r²SCAN run on PdAgF4 (001) (space group P2_1/c, monoclinic), 8.4 Å thin film finished: mean nearest-neighbour distance = 1.998 Å, film thickness t from the outermost nuclear positions = 7.141 Å, minimum nearest-neighbour distance = 1.934 Å
LDA run on ordered In0.5Al0.5Se (space group Cc, monoclinic), Bi replacing Se (site 2 of 2), site fraction 1/16 (remark: doubtful: it includes the strain energy of another functional's geometry) finished: energy of substitution = 2.18 eV
r²SCAN run on rhombohedral BiAlO3 (space group R3c) finished: length of lattice vector a = 5.373 Å, cell parameter along the c axis = 13.36 Å; vs measured: a = 5.375, c = 13.393 Å (trigonal)
r2SCAN+rVV10 run on plumboselite (Pb3SeO5) (space group Cmc21) finished: length of lattice vector a = 10.53 Å, lattice parameter b = 10.63 Å, cell parameter along the c axis = 5.730 Å, ρ = 8.085 g/cc, mean nearest-neighbour distance = 1.989 Å, average interlayer spacing = 5.316 Å; vs measured: a = 10.538, b = 10.745, c = 5.758 Å (diffraction, on the paper's own axes), density 7.952 g/cm³ (plumboselite, orthorhombic, X-ray density)